Relaxed structures from a DFT study of AlAs (F-43m) with Ge on 3.12% of the Al sites (6.8×10²⁰ cm⁻³); periodic array of neutral dopants, at the undoped r2SCAN lattice

They can include metastable forms, forms that only their symmetry keeps from distorting, and reference structures, such as a clean host or a free molecule. Many lattices were held, and may come from another functional.

A doped cell (31 Al, 32 As and 1 Ge atoms, net moment 0.8 μB), relaxed in r2SCAN on the undoped crystal's lattice:
64
Lattice="11.3574 0 0 0 11.3574 0 0 0 11.3574" pbc="T T T"
Al 5.677 0.001 -0.001
Al 8.505 2.852 0.005
Al 11.355 5.679 -0.001
Al 2.848 8.509 0.004
As 7.096 1.422 1.418
As 4.261 4.263 1.419
As 9.935 4.261 1.419
As 1.418 7.098 1.418
As 7.093 7.096 1.419
As 4.258 9.939 1.419
As 1.459 1.463 1.459
As 9.893 9.897 1.459
Al 8.504 0.007 2.849
Al 5.675 2.841 2.838
Al 11.349 2.852 2.849
Al 2.838 5.678 2.838
Al 8.516 5.682 2.838
Al 0.004 8.508 2.847
Al 5.678 8.519 2.838
Al 2.847 11.353 2.848
As 4.26 1.422 4.26
As 9.935 1.421 4.258
As 1.419 4.263 4.261
As 7.097 4.26 4.256
As 4.257 7.1 4.257
As 9.936 7.097 4.26
As 1.417 9.938 4.258
As 7.093 9.938 4.261
Al 5.676 0.002 5.677
Al 11.356 0.002 5.677
Al 2.838 2.841 5.676
Al 8.515 2.841 5.678
Al 5.677 5.68 5.676
Al 11.355 5.68 5.677
Al 2.838 8.519 5.678
Al 8.516 8.518 5.675
As 1.418 1.421 7.096
As 7.094 1.422 7.094
As 4.257 4.26 7.096
As 9.934 4.263 7.094
As 1.419 7.097 7.093
As 7.097 7.1 7.097
As 4.261 9.938 7.094
As 9.935 9.939 7.094
Al 2.849 0.008 8.505
Al 5.678 2.841 8.515
Al 0.004 2.852 8.505
Al 2.838 5.681 8.515
Al 8.515 5.679 8.516
Al 5.675 8.518 8.516
Al 11.348 8.508 8.504
Al 8.505 11.352 8.505
As 4.259 1.421 9.937
As 9.893 1.463 9.894
As 1.418 4.261 9.936
As 7.093 4.263 9.935
As 4.259 7.097 9.935
As 9.935 7.098 9.936
As 1.458 9.898 9.893
As 7.095 9.939 9.936
Al 2.849 2.852 11.349
Al 8.504 8.508 11.349
Ge 11.353 0.002 11.354
Al 5.676 5.681 11.355
